Simulation summary

DFT (PBEsol) predicts that a free-standing 2D crystal of manganese bromide (MnBr₂) (remark: not the ground state) has a largest on-site spin moment of 4.301 μ_B. DFT (PBE) predicts that lutetium rhodium nickel phosphide (LuRh₃Ni₃P₄) (space group P6̄m2, No. 187) has a largest on-site spin moment of 0.000 μ_B. LDA+U gives KMgNiO6I (space group P312) a largest on-site spin moment of 1.749 μ_B. PBE+U predicts that Ba2GdHg10Zn (space group Immm) has a largest on-site spin moment of 7.070 μ_B. DFT (PBE) predicts that titanium vanadium germanide (TiVGe) (space group Pnma, No. 62) has a largest on-site spin moment of 0.000 μ_B. vdW-DF predicts that CuAgGeO3 (space group Pmm2) has a largest on-site spin moment of 0.001 μ_B. DFT (PBE) gives scandium chromium germanide (ScCr₂Ge₂) (space group P2/c, No. 13) a largest on-site spin moment of 2.580 μ_B. PBE+U gives intermetallic EuFe₂Al₁₀ (space group Cmcm, No. 63) a largest on-site spin moment of 6.680 μ_B. r2SCAN meta-GGA gives CuFeMn2O6 (space group R3) a largest on-site spin moment of 3.667 μ_B. PBE+U gives barium nickel niobium oxide (Ba₂NiNbO₆) (space group Fm3̄m, No. 225) a largest on-site spin moment of 1.680 μ_B. DFT-LDA gives chromium vanadium oxide (CrVO₄) (space group Cmcm, No. 63) (keeping the CrPO₄ lattice) a largest on-site spin moment of 2.207 μ_B. Experiment gives unstrained CrVO4 (CrVO4 type, Cmcm) an ordered moment of 2.1 μB (for Cr, neutron diffraction). PBE+U predicts that KCdFeF6 (space group Imma) has a largest on-site spin moment of 4.410 μ_B. r2SCAN meta-GGA gives InSbNi₂O₆ (space group R3, No. 146) (under biaxial strain of +2% in the (0001) plane, other dimensions fixed) a largest on-site spin moment of 1.617 μ_B. Measurements on unstrained InSbNi2O6 (trigonal corundum-related Ni3TeO6 type, R3) find an ordered moment of 1.89 μB (for Ni, 1.7 K, neutron powder diffraction). r2SCAN meta-GGA predicts that sodium vanadium oxide (Na₄V₂O₇) (space group C2/m, No. 12) has a largest on-site spin moment of 0.000 μ_B. DFT (PBE) predicts that manganese vanadium oxide (MnVO₃) (space group R3̄, No. 148) has a largest on-site spin moment of 3.683 μ_B. DFT (PBEsol) predicts that sodium potassium chromium fluoride (Na₂KCrF₆) (space group Fm3̄m, No. 225) has a largest on-site spin moment of 2.789 μ_B.